{"formula": "Sc2AlF9", "sg": "P-3m1", "case": "-2.4% biaxial strain in the (0001) plane", "xc": "DFT-PBEsol", "volume [A^3/atom]": 14.4}
{"formula": "GeSi3", "sg": "R-3", "xc": "DFT-PBEsol", "volume [A^3/atom]": 18.6}
{"formula": "Rb₄S₅Se", "sg": "Cm", "xc": "TM", "volume [A^3/atom]": 29.6}
{"formula": "AgAlCuTe₃", "sg": "P1", "xc": "DFT-PBEsol", "volume [A^3/atom]": 27.8}
{"formula": "HgPb₃S₄", "sg": "P4/mmm", "xc": "DFT-r2SCAN", "volume [A^3/atom]": 25.4}
{"formula": "AlSm₂Zn", "sg": "P4/mmm", "xc": "PET-OMat-S (machine-learned potential)", "volume [A^3/atom]": 24.5}
{"formula": "LaMnO₆Sb", "sg": "P312", "case": "-3% biaxial strain in the (10-10) plane", "xc": "DFT-HSE06", "volume [A^3/atom]": 12.7}
{"formula": "zinc molybdate", "sg": "P2/c", "experiment": "ZnMoO4 (P-1): volume 14.27 Å³/atom (diffraction)", "xc": "r2SCAN+D3(BJ)-ATM", "volume [A^3/atom]": 10.8}